DFT results

HSE06 gives scheelite hafnium germanate a theoretical least direct gap of 6.31 eV.
HSE06 predicts that TbMoB4 (space group Pbam) (remark: 4f levels left out) has a theoretical least direct gap of 0.57 eV.
r2SCAN0 predicts that Ba3YMg8P8O32 (space group P-3, #147) has a theoretical least direct gap of 1.78 eV, a density of 3.33 g/cm³ and an energy above competing phases of 74 meV/atom.
HSE06 gives Zn4Se3S (space group I-42m, #121) a theoretical least direct gap of 2.53 eV, a theoretical band gap with spin-orbit coupling of 2.42 eV, a density of 4.93 g/cm³ and an energy above competing phases of 6 meV/atom.
HSE06 predicts that RuNdSr2O6 (space group C2/m, #12) (remark: 4f levels left out) has a theoretical least direct gap of 2.58 eV.
HSE06 gives GaZn2O2N (space group Cmc21, #36) a theoretical least direct gap of 2.66 eV and a theoretical band gap with spin-orbit coupling of 2.65 eV.
HSE06 predicts that AlTcGe (space group I4mm, #107) has a theoretical least direct gap of 1.64 eV and a theoretical band gap with spin-orbit coupling of 0.94 eV.
HSE06 predicts that M'-lutetium tantalate has a theoretical least direct gap of 6.11 eV and a theoretical band gap with spin-orbit coupling of 5.75 eV.
HSE06 gives In2MgN2 (space group R-3m, #166) a theoretical least direct gap of 1.14 eV, a theoretical band gap with spin-orbit coupling of 1.08 eV, a density of 6.47 g/cm³ and an energy above competing phases of 77 meV/atom.
HSE06 predicts that lanthanum tantalate (space group Cmc21, #36) has a theoretical least direct gap of 5.02 eV.
HSE06 gives Zn3CdSe4 (space group I-42m, #121) a theoretical least direct gap of 2.10 eV. Measurements on Zn3CdSe4 (alloy, F-43m) find a band gap of 2.46 eV (film, 15 K, photoluminescence).
HSE06 gives Al6Ca4O12S (space group I-43m, #217) a theoretical least direct gap of 4.96 eV.
HSE06 gives BeCd3Se4 (space group P-43m, #215) a theoretical least direct gap of 2.12 eV.
HSE06 gives GdBO3 (space group C2/c) a theoretical least direct gap of 7.01 eV.
HSE06 predicts that Nb2La5O12 (space group C2/m, #12) has a theoretical least direct gap of 1.87 eV.
HSE06 gives AlScMgO4 (space group P2/m, #10) a theoretical least direct gap of 5.93 eV.
HSE06 predicts that Sc2Mg2CaO6 (space group Cmcm, #63) has a theoretical least direct gap of 5.56 eV.
r2SCAN predicts that AlGa2Te3 (space group C2/m, #12) has a theoretical least direct gap of 1.70 eV.
HSE06+D3 gives AlGaCu2Se4 (space group I-4, #82) a theoretical least direct gap of 1.98 eV, a theoretical band gap with spin-orbit coupling of 1.93 eV, a density of 5.31 g/cm³ and an energy above competing phases of 1 meV/atom. In the lab, CuAl0.5Ga0.5Se2 (alloy) shows a band gap of 2.21 eV (single crystal, 10 K, from A exciton series, wavelength-modulated reflectivity).
HSE06 predicts that MgCdSe2 (space group I-42d) has a theoretical least direct gap of 2.57 eV and a theoretical band gap with spin-orbit coupling of 2.44 eV.
HSE06 gives Ti2ErNaO6 (space group Pmn21, #31) (remark: 4f levels left out) a theoretical least direct gap of 4.17 eV and a theoretical band gap with spin-orbit coupling of 4.10 eV.
r2SCAN gives BiLuO3 (space group R3c, #161) a theoretical least direct gap of 3.69 eV.
HSE06 gives PtK2Te2 (space group Immm, #71) a theoretical least direct gap of 2.20 eV and a theoretical band gap with spin-orbit coupling of 1.39 eV.
HSEsol gives La4Ti3O12 (space group R-3) a theoretical least direct gap of 4.60 eV, a theoretical band gap with spin-orbit coupling of 4.57 eV, a density of 6.55 g/cm³ and an energy above competing phases of 7 meV/atom. When it is measured, the band gap is 3.95 eV (powder, diffuse reflectance onset) and the optical gap is 3.9 eV (at an unstated temperature, from a diffuse-reflectance Tauc plot, on a powder).